Relaxed structures from a DFT study of I on Se's site in GeSe (Pnma)

They can include metastable forms and reference structures, such as a clean host or a free molecule. Learned potentials proposed many of the starting structures, and made any amorphous part.

A periodic cell (Ge24ISe23, charge +1), relaxed in r2SCAN+rVV10:
48
Lattice="0 -3.7969 -9.0978 0 -11.3908 0 -10.9665 0 -4.5489" pbc="T T T"
Se -9.338 -12.302 -11.474
Se -9.34 -8.524 -11.472
Se -9.363 -4.733 -11.488
Ge -6.84 -12.088 -11.066
Ge -6.883 -4.877 -11.068
Ge -6.855 -8.486 -10.893
Ge -1.306 -8.622 -9.561
Ge -1.255 -4.708 -9.584
Se -7.151 -10.386 -9.226
Se -7.174 -6.604 -9.229
I -7.207 -2.806 -9.201
Se -3.767 -12.394 -9.047
Se -3.788 -8.592 -9.03
Se -3.729 -4.802 -9.044
Ge -9.618 -10.428 -8.573
Ge -9.621 -6.629 -8.553
Ge -10.235 -2.84 -8.19
Ge -4.144 -10.511 -7.378
Ge -4.116 -6.693 -7.364
Ge -4.1 -2.912 -7.373
Se -9.214 -8.529 -6.909
Se -9.321 -12.256 -6.806
Se -1.652 -10.472 -6.752
Se -1.637 -6.691 -6.75
Se -9.297 -4.777 -6.8
Se -1.637 -2.873 -6.766
Ge -6.731 -8.498 -6.253
Ge -6.809 -12.284 -6.24
Ge -6.759 -4.694 -6.228
Ge -1.328 -12.356 -5.095
Ge -1.292 -8.581 -5.06
Ge -1.324 -4.781 -5.097
Se -7.146 -10.392 -4.573
Se -7.137 -6.608 -4.579
Se -7.165 -2.799 -4.568
Se -3.777 -12.403 -4.472
Se -3.767 -8.602 -4.473
Se -3.777 -4.798 -4.491
Ge -9.647 -10.412 -4.079
Ge -9.661 -6.617 -4.074
Ge -9.677 -2.847 -4.051
Ge -4.113 -10.504 -2.781
Ge -4.114 -6.715 -2.805
Ge -4.102 -2.92 -2.834
Se -1.63 -10.467 -2.214
Se -1.639 -6.661 -2.21
Se -1.58 -2.883 -2.144
Ge -1.298 -8.558 -0.54

A periodic cell (Ge24ISe23, charge -1), relaxed in r2SCAN+rVV10 with forces of up to 0.14 eV/Å left:
48
Lattice="0 -3.7969 -9.0978 0 -11.3908 0 -10.9665 0 -4.5489" pbc="T T T"
Ge -9.776 -6.658 -13.099
Ge -6.705 -5.484 -11.585
Se -9.186 -4.826 -11.465
Se -9.2 -12.27 -11.407
Se -9.186 -8.458 -11.423
Ge -6.728 -7.961 -10.903
Ge -6.762 -12.012 -10.702
Ge -1.307 -12.379 -9.604
Ge -1.233 -4.687 -9.559
Ge -1.267 -8.66 -9.524
I -7.179 -2.878 -9.162
Se -3.785 -12.394 -9.007
Se -3.763 -8.592 -9.008
Se -3.712 -4.84 -9.024
Se -7.155 -10.34 -8.915
Se -7.1 -6.593 -8.788
Ge -9.646 -10.39 -8.578
Ge -9.563 -6.626 -8.539
Ge -10.148 -2.818 -8.235
Ge -4.139 -10.503 -7.341
Ge -4.105 -6.717 -7.334
Ge -4.081 -2.941 -7.344
Se -9.471 -12.207 -6.798
Se -9.434 -8.533 -6.83
Se -9.392 -4.758 -6.774
Se -1.645 -10.465 -6.698
Se -1.611 -6.699 -6.685
Se -1.597 -2.879 -6.736
Ge -6.942 -12.111 -6.595
Ge -6.908 -8.426 -6.458
Ge -6.856 -4.711 -6.317
Ge -1.301 -12.345 -5.057
Ge -1.282 -4.786 -5.055
Ge -1.329 -8.584 -4.961
Se -7.326 -2.673 -4.823
Se -7.084 -10.394 -4.664
Se -7.108 -6.591 -4.636
Se -3.771 -12.433 -4.485
Se -3.819 -8.597 -4.473
Se -3.762 -4.791 -4.486
Ge -9.476 -10.459 -3.984
Ge -9.547 -6.593 -3.972
Ge -4.326 -10.567 -2.819
Ge -4.208 -6.706 -2.8
Ge -3.972 -2.922 -2.802
Se -1.766 -10.472 -2.161
Se -1.698 -6.688 -2.163
Se -1.49 -2.893 -2.125

A periodic cell (Ge24ISe23, atomic moments summing to 0.5 μB), relaxed in r2SCAN+rVV10 with forces of up to 0.11 eV/Å left:
48
Lattice="0 -3.7969 -9.0978 0 -11.3908 0 -10.9665 0 -4.5489" pbc="T T T"
Se -9.314 -12.283 -11.469
Se -9.328 -8.521 -11.477
Se -9.334 -4.743 -11.5
Ge -6.821 -12.06 -11.079
Ge -6.844 -4.916 -11.105
Ge -6.847 -8.498 -10.879
Ge -1.302 -12.359 -9.614
Ge -1.314 -8.61 -9.562
Ge -1.262 -4.718 -9.549
Se -7.143 -10.392 -9.181
Se -7.182 -6.605 -9.221
I -7.215 -2.804 -9.2
Se -3.776 -12.39 -9.051
Se -3.805 -8.588 -9.052
Se -3.748 -4.8 -9.031
Ge -9.616 -10.438 -8.557
Ge -9.634 -6.625 -8.562
Ge -10.245 -2.854 -8.196
Ge -4.152 -10.502 -7.382
Ge -4.144 -6.696 -7.356
Ge -4.114 -2.901 -7.349
Se -9.23 -8.514 -6.907
Se -9.346 -12.246 -6.782
Se -1.652 -6.688 -6.752
Se -9.307 -4.777 -6.809
Se -1.632 -2.88 -6.757
Se -1.655 -10.477 -6.746
Ge -6.827 -12.288 -6.304
Ge -6.745 -8.507 -6.276
Ge -6.761 -4.704 -6.285
Ge -1.315 -12.36 -5.082
Ge -1.297 -8.575 -5.064
Ge -1.321 -4.772 -5.08
Se -7.114 -10.406 -4.578
Se -7.109 -6.61 -4.581
Se -7.146 -2.804 -4.603
Se -3.775 -12.399 -4.468
Se -3.77 -8.598 -4.475
Se -3.789 -4.788 -4.498
Ge -9.614 -10.416 -4.077
Ge -9.625 -6.616 -4.082
Ge -9.655 -2.854 -4.067
Ge -4.119 -10.498 -2.77
Ge -4.119 -6.7 -2.806
Ge -4.139 -2.913 -2.817
Se -1.626 -10.475 -2.18
Se -1.643 -6.67 -2.2
Se -1.589 -2.874 -2.143

A periodic cell (Ge24ISe23, charge -1), relaxed in r2SCAN+rVV10 with forces of up to 0.11 eV/Å left:
48
Lattice="0 -3.7969 -9.0978 0 -11.3908 0 -10.9665 0 -4.5489" pbc="T T T"
Se -9.172 -12.197 -11.479
Se -9.224 -8.587 -11.484
Se -9.238 -4.742 -11.401
Ge -6.684 -11.529 -11.169
Ge -6.779 -8.966 -11.063
Ge -6.819 -4.934 -10.729
Ge -1.293 -12.411 -9.55
Ge -1.279 -8.621 -9.506
Ge -1.287 -4.745 -9.524
I -7.174 -2.731 -9.111
Se -3.771 -12.412 -9.001
Se -3.786 -8.627 -9.034
Se -3.769 -4.845 -9.007
Se -7.103 -10.377 -8.881
Se -7.202 -6.579 -8.911
Ge -9.589 -10.447 -8.538
Ge -9.653 -6.597 -8.521
Ge -10.355 -2.799 -8.145
Ge -4.157 -10.527 -7.35
Ge -4.11 -6.755 -7.325
Ge -4.129 -2.936 -7.33
Se -9.37 -8.533 -6.858
Se -9.437 -12.25 -6.726
Se -1.637 -10.497 -6.716
Se -1.612 -6.704 -6.7
Se -9.493 -4.716 -6.74
Se -1.647 -2.887 -6.712
Ge -6.943 -4.714 -6.637
Ge -6.868 -8.523 -6.395
Ge -6.904 -12.291 -6.292
Ge -1.355 -12.361 -5.029
Ge -1.245 -8.614 -5.034
Ge -1.326 -4.778 -5.043
Se -7.203 -6.559 -4.84
Se -7.09 -10.38 -4.597
Se -7.082 -2.841 -4.642
Se -3.83 -12.408 -4.472
Se -3.743 -8.619 -4.468
Se -3.792 -4.852 -4.484
Ge -9.666 -6.628 -4.114
Ge -9.51 -10.384 -3.959
Ge -9.495 -2.848 -4.011
Ge -4.295 -2.96 -2.851
Ge -4.228 -10.495 -2.776
Ge -4.035 -6.759 -2.78
Se -1.718 -10.498 -2.137
Se -1.582 -6.698 -2.132
Se -1.644 -2.896 -2.102

A periodic cell (Ge48ISe47, atomic moments summing to 0.5 μB), relaxed in r2SCAN+rVV10:
96
Lattice="-10.9665 0 9.0978 10.9665 0 9.0978 0 11.3908 9.0978" pbc="T T T"
Se -1.633 0.956 2.316
Ge -1.39 2.852 4.015
I 3.868 0.968 4.49
Ge 1.341 4.734 5.082
Ge 0.761 0.939 5.436
Ge -4.146 0.949 6.259
Se 1.621 6.635 6.777
Se -1.575 0.957 6.924
Se 1.556 2.895 6.885
Se -1.617 4.76 6.872
Ge 4.103 2.857 7.38
Ge -1.32 2.915 8.623
Ge -1.356 6.661 8.58
Se -7.085 0.96 9.069
Se 3.872 0.957 9.088
Se -3.841 2.839 9.141
Se 7.085 2.845 9.132
Se 3.865 4.754 9.085
Se -3.869 6.635 9.149
Ge -9.589 0.948 9.596
Ge 1.363 0.939 9.645
Ge 1.341 4.731 9.645
Ge 1.326 8.521 9.618
Ge 6.82 0.941 10.838
Ge -4.1 0.946 10.871
Ge -4.103 4.733 10.857
Ge 6.832 4.735 10.853
Ge -4.134 8.536 10.851
Se -9.356 2.851 11.32
Se 1.601 6.634 11.348
Se 1.6 10.423 11.315
Se -1.6 0.954 11.431
Se 1.607 2.834 11.355
Se -1.603 4.757 11.436
Se -1.611 8.552 11.429
Ge -6.843 3.109 11.692
Ge 4.11 10.224 11.703
Ge 4.118 2.853 11.905
Ge 4.111 6.609 11.889
Ge -6.857 6.713 11.895
Ge -1.334 2.85 13.142
Ge -1.395 10.448 13.113
Ge -1.359 6.653 13.152
Se 3.88 0.961 13.628
Se 3.871 4.738 13.625
Se -7.101 4.788 13.58
Se 3.864 8.527 13.584
Se -7.097 8.576 13.631
Se -3.839 2.843 13.697
Se 7.082 2.848 13.684
Se -3.87 6.639 13.702
Se 7.096 6.629 13.698
Se -3.89 10.431 13.688
Ge 1.365 0.941 14.189
Ge 1.359 4.728 14.18
Ge 1.343 8.544 14.184
Ge -4.072 0.941 15.415
Ge -4.119 4.729 15.407
Ge 6.833 4.743 15.421
Ge -4.137 8.529 15.42
Ge 6.848 8.54 15.398
Se 1.612 2.839 15.903
Se 1.618 6.637 15.877
Se -1.581 0.95 15.973
Se -1.61 4.745 15.97
Se -1.623 8.542 15.976
Se 9.357 8.556 15.972
Se 1.549 10.373 15.992
Ge 4.116 2.868 16.449
Ge -6.841 6.63 16.447
Ge -6.842 10.448 16.447
Ge 4.12 6.685 16.452
Ge 4.096 10.449 16.477
Ge -1.363 2.851 17.681
Ge -1.358 6.637 17.679
Ge -1.335 10.388 17.726
Ge 9.602 10.439 17.69
Se 3.853 4.765 18.171
Se -3.87 6.635 18.245
Se -7.104 8.547 18.165
Se 3.859 8.555 18.188
Se -3.854 10.44 18.237
Se 7.082 10.43 18.23
Ge 1.317 4.759 18.731
Ge 1.334 8.544 18.746
Ge -4.107 8.538 19.95
Se -1.612 4.747 20.522
Se 1.598 6.643 20.456
Se -1.604 8.543 20.528
Se 1.605 10.436 20.455
Ge 4.119 10.46 21.004
Ge -1.358 6.646 22.243
Ge -1.343 10.442 22.239
Se -3.848 10.435 22.791
Ge 1.358 8.549 23.28
Se 1.617 10.436 25.005

A periodic cell (Ge48ISe47, charge +1), relaxed in r2SCAN+rVV10:
96
Lattice="-10.9665 0 9.0978 10.9665 0 9.0978 0 11.3908 9.0978" pbc="T T T"
Se -1.64 0.951 2.283
Ge -1.384 2.848 3.975
I 3.844 0.952 4.476
Ge 1.331 4.748 5.091
Ge 0.716 0.955 5.447
Ge -4.142 0.954 6.23
Se -1.629 4.76 6.85
Se 1.634 6.645 6.782
Se -1.586 0.954 6.919
Se 1.564 2.91 6.875
Ge 4.102 2.851 7.389
Ge -1.354 6.662 8.545
Ge -1.32 2.923 8.6
Se -7.101 0.953 9.065
Se 3.857 0.954 9.084
Se -3.828 2.849 9.124
Se 7.098 2.852 9.11
Se 3.841 4.745 9.081
Se -3.857 6.654 9.13
Ge -9.6 0.953 9.602
Ge 1.314 8.522 9.626
Ge 1.356 0.954 9.656
Ge 1.327 4.745 9.654
Ge -4.096 0.955 10.837
Ge 6.817 0.953 10.806
Ge 6.828 4.744 10.82
Ge -4.11 4.75 10.822
Ge -4.137 8.554 10.82
Se -9.359 2.866 11.309
Se 1.605 6.643 11.349
Se 1.608 10.429 11.307
Se -1.608 0.953 11.404
Se 1.621 2.847 11.35
Se -1.622 4.762 11.412
Se -1.624 8.549 11.401
Ge -6.859 3.071 11.715
Ge 4.108 10.228 11.713
Ge 4.123 2.85 11.919
Ge 4.109 6.594 11.898
Ge -6.856 6.705 11.899
Ge -1.335 2.855 13.108
Ge -1.356 6.656 13.118
Ge -1.381 10.446 13.075
Se 3.866 0.954 13.625
Se 3.853 4.736 13.625
Se -7.124 4.778 13.571
Se 3.842 8.518 13.569
Se -7.112 8.564 13.624
Se -3.831 2.854 13.672
Se 7.102 2.856 13.67
Se 7.107 6.642 13.674
Se -3.858 6.655 13.676
Se -3.863 10.444 13.671
Ge 1.36 0.956 14.202
Ge 1.351 4.744 14.194
Ge 1.333 8.548 14.196
Ge -4.074 0.953 15.379
Ge -4.124 4.746 15.368
Ge 6.832 4.758 15.389
Ge -4.132 8.542 15.389
Ge 6.84 8.551 15.364
Se 1.626 2.856 15.907
Se -1.626 4.747 15.944
Se 1.635 6.65 15.884
Se 9.339 8.549 15.943
Se -1.593 0.954 15.952
Se -1.628 8.538 15.952
Se 1.562 10.391 15.974
Ge 4.124 2.856 16.461
Ge -6.833 6.63 16.473
Ge 4.133 6.667 16.476
Ge -6.845 10.441 16.458
Ge 4.1 10.446 16.489
Ge -1.354 6.635 17.644
Ge 9.608 10.44 17.649
Ge -1.361 2.857 17.652
Ge -1.322 10.378 17.701
Se 3.839 4.753 18.169
Se -3.858 6.645 18.225
Se -7.126 8.544 18.166
Se 3.845 8.55 18.183
Se 7.1 10.445 18.208
Se -3.829 10.452 18.221
Ge 1.313 4.775 18.729
Ge 1.331 8.556 18.751
Ge -4.115 8.547 19.916
Se 1.606 6.659 20.448
Se 1.622 10.453 20.45
Se -1.625 4.747 20.498
Se -1.625 8.537 20.506
Ge 4.126 10.452 21.017
Ge -1.356 6.644 22.21
Ge -1.336 10.442 22.206
Se -3.831 10.445 22.769
Ge 1.352 8.553 23.291
Se 1.625 10.445 25.002

A periodic cell (Ge48ISe47, charge -1), relaxed in r2SCAN+rVV10:
96
Lattice="-10.9665 0 9.0978 10.9665 0 9.0978 0 11.3908 9.0978" pbc="T T T"
Se -1.649 0.966 2.306
Ge -1.4 2.873 4.002
I 3.797 0.936 4.511
Ge 1.314 4.74 5.056
Ge 0.97 0.998 5.39
Ge -4.162 0.963 6.259
Se 1.6 6.646 6.715
Se -1.615 0.975 6.889
Se 1.557 2.958 6.903
Se -1.67 4.764 6.86
Ge 4.096 2.903 7.415
Ge -1.38 2.903 8.598
Ge -1.369 6.663 8.552
Se -7.117 0.913 9.031
Se 3.849 1.022 9.128
Se -3.881 2.857 9.131
Se 7.055 2.87 9.149
Se 3.837 4.827 9.098
Se -3.875 6.659 9.143
Ge -9.581 0.866 9.629
Ge 1.143 8.546 9.642
Ge 1.357 1.034 9.674
Ge 1.344 4.829 9.71
Ge -4.206 0.938 10.843
Ge 6.802 0.967 10.844
Ge -4.139 4.757 10.832
Ge -4.155 8.556 10.831
Ge 6.742 4.781 10.869
Se -9.404 2.806 11.316
Se 1.67 10.343 11.319
Se -1.671 0.958 11.416
Se 1.605 2.926 11.39
Se -1.639 4.767 11.412
Se 1.625 6.748 11.373
Se -1.643 8.561 11.421
Ge 4.178 9.656 11.418
Ge -6.917 3.004 11.712
Ge -6.895 6.687 11.847
Ge 4.118 7.112 11.832
Ge 4.104 2.977 12.045
Ge -1.361 2.856 13.109
Ge -1.356 6.654 13.127
Ge -1.368 10.463 13.101
Se -7.148 4.782 13.525
Se 3.821 0.954 13.605
Se -7.129 8.566 13.573
Se -3.868 2.86 13.678
Se 7.07 2.861 13.673
Se -3.872 6.663 13.681
Se 7.09 6.668 13.681
Se -3.869 10.459 13.676
Se 3.845 4.702 13.824
Se 3.917 8.498 14.009
Ge 1.305 0.989 14.156
Ge 1.394 4.708 14.24
Ge 1.428 8.553 14.27
Ge -4.136 0.966 15.388
Ge -4.167 4.755 15.368
Ge 6.772 4.766 15.384
Ge -4.151 8.56 15.384
Ge 6.82 8.565 15.385
Se -1.649 0.973 15.973
Se 1.538 2.794 15.96
Se -1.676 4.759 15.969
Se 1.54 6.621 15.98
Se -1.652 8.55 15.957
Se 9.332 8.562 15.959
Se 1.536 10.455 16.048
Ge 4.057 6.702 16.342
Ge -6.917 10.513 16.329
Ge 4.058 2.881 16.409
Ge -6.871 6.63 16.397
Ge 4.066 10.492 16.496
Ge -1.4 2.873 17.682
Ge -1.399 6.65 17.667
Ge -1.346 10.435 17.675
Ge 9.596 10.455 17.661
Se -7.269 8.6 17.966
Se 3.846 8.555 18.149
Se 3.825 4.713 18.187
Se -3.906 6.669 18.242
Se -3.852 10.463 18.213
Se 7.088 10.459 18.24
Ge 1.339 4.72 18.698
Ge 1.345 8.563 18.709
Ge -4.084 8.587 19.914
Se 1.579 6.649 20.407
Se 1.594 10.474 20.427
Se -1.673 4.767 20.523
Se -1.617 8.562 20.542
Ge 4.087 10.485 20.981
Ge -1.381 6.643 22.239
Ge -1.366 10.479 22.234
Se -3.859 10.454 22.781
Ge 1.338 8.55 23.207
Se 1.557 10.459 24.903

A periodic cell (Ge48ISe47, charge -1), relaxed in r2SCAN+rVV10:
96
Lattice="-10.9665 0 9.0978 10.9665 0 9.0978 0 11.3908 9.0978" pbc="T T T"
Se -1.64 0.95 2.295
Ge -1.354 2.847 3.987
I 3.784 0.948 4.558
Ge 1.444 4.743 5.156
Ge 0.909 0.924 5.421
Ge -4.158 0.959 6.257
Se -1.596 0.948 6.896
Se -1.638 4.759 6.871
Se 1.567 6.665 6.867
Se 1.545 2.862 6.956
Ge 4.079 2.83 7.391
Ge -1.343 2.885 8.6
Ge -1.398 6.661 8.585
Se -7.099 1.014 9.034
Se 3.851 0.907 9.134
Se -3.855 2.849 9.137
Se 7.088 2.854 9.139
Se 3.854 4.747 9.074
Se -3.9 6.635 9.167
Ge -9.562 1.048 9.632
Ge 1.343 4.734 9.618
Ge 1.344 8.588 9.601
Ge 1.36 0.868 9.678
Ge 6.801 0.954 10.839
Ge 6.818 4.755 10.836
Ge -4.191 0.975 10.869
Ge -4.072 4.717 10.852
Ge -4.212 8.528 10.889
Se 1.593 2.824 11.332
Se -9.282 2.958 11.316
Se 1.586 6.655 11.309
Se 1.579 10.491 11.315
Se -1.656 0.954 11.428
Se -1.651 8.54 11.428
Ge -6.76 3.644 11.547
Se -1.591 4.747 11.455
Ge 4.072 10.331 11.746
Ge -6.845 6.221 11.755
Ge 4.081 6.615 11.84
Ge 4.091 2.814 11.891
Ge -1.351 2.825 13.149
Ge -1.397 10.44 13.099
Ge -1.375 6.666 13.156
Se 3.835 8.524 13.523
Se 3.829 0.955 13.615
Se 3.84 4.736 13.575
Se -3.851 2.848 13.694
Se 7.105 2.852 13.676
Se 7.094 6.641 13.683
Se -3.881 6.651 13.683
Se -3.899 10.46 13.668
Se -7.089 8.597 13.816
Se -7.026 4.779 13.947
Ge 1.328 4.739 14.1
Ge 1.326 8.586 14.132
Ge 1.306 0.91 14.166
Ge -4.127 0.946 15.399
Ge 6.827 4.748 15.394
Ge -4.15 4.751 15.388
Ge -4.196 8.557 15.386
Ge 6.805 8.553 15.379
Se 1.556 2.842 15.812
Se 1.571 6.662 15.788
Se -1.639 0.937 15.982
Se -1.628 4.747 15.955
Se 9.306 8.543 15.977
Se -1.667 8.556 15.95
Se 1.556 10.344 16.005
Ge 4.054 2.816 16.32
Ge 4.064 6.681 16.341
Ge -6.891 6.636 16.406
Ge -6.895 10.447 16.406
Ge 4.103 10.413 16.522
Ge -1.356 6.654 17.641
Ge -1.363 2.857 17.663
Ge -1.359 10.402 17.701
Ge 9.555 10.425 17.697
Se 3.737 4.741 17.938
Se -3.868 6.652 18.242
Se 3.85 8.467 18.184
Se -7.123 8.582 18.174
Se 7.046 10.434 18.246
Se -3.871 10.462 18.238
Ge 1.205 4.742 18.707
Ge 1.357 8.483 18.785
Ge -4.127 8.559 19.931
Se 1.63 6.553 20.449
Se -1.629 4.75 20.505
Se -1.625 8.534 20.515
Se 1.611 10.37 20.492
Ge 4.115 10.332 21.138
Ge -1.357 6.646 22.23
Ge -1.348 10.44 22.221
Se -3.86 10.442 22.779
Ge 1.427 8.588 23.337
Se 1.549 10.499 25.066

A periodic cell (Ge24ISe23, charge +1), relaxed in HSE06:
48
Lattice="0 -3.7969 -9.0978 0 -11.3908 0 -10.9665 0 -4.5489" pbc="T T T"
Se -9.32 -12.293 -11.473
Se -9.328 -8.523 -11.472
Se -9.348 -4.732 -11.489
Ge -6.834 -12.086 -11.042
Ge -6.88 -4.877 -11.05
Ge -6.856 -8.481 -10.873
Ge -1.3 -12.361 -9.636
Ge -1.302 -8.632 -9.564
Ge -1.259 -4.706 -9.583
Se -7.162 -10.382 -9.212
Se -7.185 -6.595 -9.213
I -7.206 -2.799 -9.2
Se -3.76 -12.395 -9.055
Se -3.721 -4.813 -9.057
Se -3.778 -8.592 -9.046
Ge -9.624 -10.424 -8.567
Ge -9.63 -6.623 -8.551
Ge -10.233 -2.836 -8.18
Ge -4.134 -10.509 -7.392
Ge -4.111 -6.699 -7.378
Ge -4.093 -2.919 -7.392
Se -9.217 -8.523 -6.911
Se -9.329 -12.251 -6.8
Se -1.654 -10.476 -6.754
Se -1.643 -6.691 -6.751
Se -9.307 -4.78 -6.793
Se -1.641 -2.877 -6.766
Ge -6.824 -12.281 -6.234
Ge -6.747 -8.495 -6.249
Ge -6.782 -4.694 -6.215
Ge -1.333 -12.359 -5.101
Ge -1.299 -8.583 -5.066
Ge -1.328 -4.785 -5.102
Se -7.151 -10.387 -4.569
Se -7.143 -6.612 -4.574
Se -7.17 -2.793 -4.563
Se -3.775 -12.403 -4.486
Se -3.765 -8.606 -4.483
Se -3.774 -4.806 -4.509
Ge -9.637 -10.406 -4.068
Ge -9.653 -6.613 -4.069
Ge -9.67 -2.846 -4.045
Ge -4.082 -2.924 -2.856
Ge -4.111 -10.505 -2.794
Ge -4.107 -6.716 -2.82
Se -1.638 -10.468 -2.212
Se -1.645 -6.669 -2.206
Se -1.571 -2.885 -2.14

A periodic cell (Ge24ISe23, net moment 1 μB), relaxed in HSE06:
48
Lattice="0 -3.7969 -9.0978 0 -11.3908 0 -10.9665 0 -4.5489" pbc="T T T"
Se -9.298 -12.279 -11.471
Se -9.318 -8.516 -11.479
Se -9.311 -4.747 -11.502
Ge -6.832 -4.926 -11.092
Ge -6.824 -12.062 -11.037
Ge -6.847 -8.487 -10.867
Ge -1.305 -12.362 -9.617
Ge -1.3 -8.618 -9.566
Ge -1.261 -4.72 -9.553
Se -7.15 -10.381 -9.159
Se -7.186 -6.598 -9.2
I -7.204 -2.801 -9.176
Se -3.769 -12.393 -9.061
Se -3.788 -8.583 -9.07
Se -3.739 -4.808 -9.046
Ge -9.621 -10.434 -8.554
Ge -9.64 -6.618 -8.562
Ge -10.235 -2.851 -8.178
Ge -4.139 -10.499 -7.399
Ge -4.135 -6.699 -7.367
Ge -4.107 -2.908 -7.368
Se -9.242 -8.511 -6.911
Se -9.36 -12.239 -6.774
Se -9.32 -4.782 -6.797
Se -1.637 -2.881 -6.755
Se -1.658 -10.479 -6.75
Se -1.653 -6.688 -6.748
Ge -6.851 -12.285 -6.305
Ge -6.769 -8.503 -6.273
Ge -6.781 -4.701 -6.287
Ge -1.332 -12.363 -5.086
Ge -1.304 -8.576 -5.069
Ge -1.328 -4.777 -5.084
Se -7.12 -10.401 -4.571
Se -7.113 -6.609 -4.581
Se -7.148 -2.802 -4.604
Se -3.783 -12.397 -4.48
Se -3.772 -8.601 -4.488
Se -3.791 -4.796 -4.515
Ge -9.601 -10.416 -4.065
Ge -9.615 -6.612 -4.074
Ge -9.646 -2.851 -4.065
Ge -4.121 -10.499 -2.783
Ge -4.114 -6.702 -2.819
Ge -4.127 -2.921 -2.834
Se -1.639 -10.476 -2.18
Se -1.65 -6.675 -2.199
Se -1.578 -2.88 -2.139

A periodic cell (Ge24ISe23, charge -1), relaxed in HSE06 with forces of up to 0.13 eV/Å left:
48
Lattice="0 -3.7969 -9.0978 0 -11.3908 0 -10.9665 0 -4.5489" pbc="T T T"
Ge -9.783 -6.652 -13.102
Ge -6.729 -5.461 -11.584
Se -9.191 -4.825 -11.48
Se -9.204 -12.286 -11.395
Se -9.182 -8.438 -11.432
Ge -6.738 -7.953 -10.884
Ge -6.775 -12.001 -10.692
Ge -1.31 -12.382 -9.616
Ge -1.231 -4.68 -9.564
Ge -1.257 -8.669 -9.531
I -7.17 -2.835 -9.142
Se -3.78 -12.402 -9.016
Se -3.744 -8.591 -9.016
Se -3.693 -4.843 -9.033
Se -7.167 -10.343 -8.898
Se -7.1 -6.584 -8.774
Ge -9.646 -10.388 -8.567
Ge -9.559 -6.628 -8.533
Ge -10.123 -2.827 -8.219
Ge -4.132 -10.504 -7.356
Ge -4.08 -2.948 -7.358
Ge -4.098 -6.718 -7.342
Se -9.485 -12.209 -6.798
Se -9.443 -8.528 -6.829
Se -9.401 -4.773 -6.754
Se -1.649 -10.456 -6.705
Se -1.611 -6.709 -6.682
Se -1.608 -2.881 -6.734
Ge -6.962 -12.12 -6.585
Ge -6.924 -8.427 -6.451
Ge -6.868 -4.706 -6.315
Ge -1.31 -12.342 -5.066
Ge -1.286 -4.792 -5.061
Ge -1.328 -8.586 -4.957
Se -7.346 -2.673 -4.815
Se -7.08 -10.412 -4.67
Se -7.102 -6.59 -4.641
Se -3.765 -12.434 -4.485
Se -3.81 -8.6 -4.477
Se -3.749 -4.802 -4.496
Ge -9.474 -10.457 -3.99
Ge -9.527 -6.594 -3.953
Ge -4.316 -10.565 -2.826
Ge -4.196 -6.707 -2.81
Ge -3.96 -2.933 -2.818
Se -1.771 -10.475 -2.169
Se -1.699 -6.686 -2.168
Se -1.489 -2.895 -2.116

A periodic cell (Ge24ISe23, charge +1), relaxed in DD-RSH-CAM:
48
Lattice="0 -3.7969 -9.0978 0 -11.3908 0 -10.9665 0 -4.5489" pbc="T T T"
Se -9.322 -12.294 -11.472
Se -9.33 -8.524 -11.469
Se -9.349 -4.731 -11.488
Ge -6.871 -4.874 -11.052
Ge -6.824 -12.086 -11.046
Ge -6.848 -8.48 -10.873
Ge -1.292 -8.632 -9.559
Ge -1.248 -4.705 -9.58
Se -7.16 -10.383 -9.209
Se -7.184 -6.593 -9.209
I -7.205 -2.798 -9.195
Se -3.76 -12.396 -9.059
Se -3.781 -8.592 -9.05
Se -3.721 -4.814 -9.06
Ge -9.633 -10.425 -8.569
Ge -9.639 -6.623 -8.553
Ge -10.246 -2.837 -8.183
Ge -4.144 -10.51 -7.392
Ge -4.122 -6.7 -7.377
Ge -4.101 -2.92 -7.391
Se -9.217 -8.524 -6.91
Se -9.33 -12.251 -6.798
Se -1.653 -10.476 -6.757
Se -1.642 -6.691 -6.753
Se -9.308 -4.78 -6.791
Se -1.639 -2.876 -6.768
Ge -6.814 -12.279 -6.234
Ge -6.736 -8.495 -6.249
Ge -6.772 -4.694 -6.215
Ge -1.323 -12.358 -5.098
Ge -1.288 -8.583 -5.064
Ge -1.318 -4.785 -5.1
Se -7.15 -10.386 -4.564
Se -7.141 -6.612 -4.568
Se -7.169 -2.791 -4.558
Se -3.776 -12.403 -4.49
Se -3.765 -8.607 -4.488
Se -3.775 -4.807 -4.513
Ge -9.647 -10.406 -4.071
Ge -9.662 -6.614 -4.071
Ge -9.68 -2.845 -4.046
Ge -4.095 -2.925 -2.856
Ge -4.12 -10.506 -2.793
Ge -4.115 -6.717 -2.82
Se -1.637 -10.467 -2.215
Se -1.645 -6.668 -2.207
Se -1.574 -2.885 -2.139
Ge -1.29 -8.564 -0.536

A periodic cell (Ge24ISe23, net moment 1 μB), relaxed in DD-RSH-CAM:
48
Lattice="0 -3.7969 -9.0978 0 -11.3908 0 -10.9665 0 -4.5489" pbc="T T T"
Se -9.301 -12.28 -11.47
Se -9.32 -8.517 -11.474
Se -9.316 -4.743 -11.5
Ge -6.831 -4.921 -11.091
Ge -6.813 -12.057 -11.048
Ge -6.84 -8.488 -10.867
Ge -1.293 -12.363 -9.615
Ge -1.292 -8.622 -9.559
Ge -1.251 -4.717 -9.553
Se -7.149 -10.382 -9.158
Se -7.186 -6.597 -9.195
I -7.204 -2.8 -9.173
Se -3.767 -12.394 -9.063
Se -3.791 -8.586 -9.073
Se -3.737 -4.809 -9.05
Ge -9.631 -10.435 -8.557
Ge -9.649 -6.618 -8.561
Ge -10.254 -2.85 -8.181
Ge -4.151 -10.501 -7.395
Ge -4.144 -6.701 -7.367
Ge -4.115 -2.908 -7.365
Se -9.239 -8.511 -6.909
Se -9.359 -12.241 -6.775
Se -1.657 -10.479 -6.754
Se -1.652 -6.691 -6.751
Se -9.321 -4.78 -6.795
Se -1.636 -2.881 -6.76
Ge -6.838 -12.281 -6.303
Ge -6.755 -8.502 -6.277
Ge -6.772 -4.701 -6.285
Ge -1.32 -12.361 -5.088
Ge -1.291 -8.578 -5.067
Ge -1.318 -4.778 -5.087
Se -7.121 -10.398 -4.568
Se -7.111 -6.61 -4.576
Se -7.147 -2.799 -4.596
Se -3.78 -12.397 -4.483
Se -3.768 -8.602 -4.491
Se -3.788 -4.798 -4.518
Ge -9.614 -10.415 -4.069
Ge -9.625 -6.613 -4.076
Ge -9.655 -2.851 -4.063
Ge -4.132 -10.499 -2.779
Ge -4.122 -6.704 -2.817
Ge -4.136 -2.921 -2.836
Se -1.639 -10.475 -2.185
Se -1.649 -6.675 -2.2
Se -1.583 -2.884 -2.137
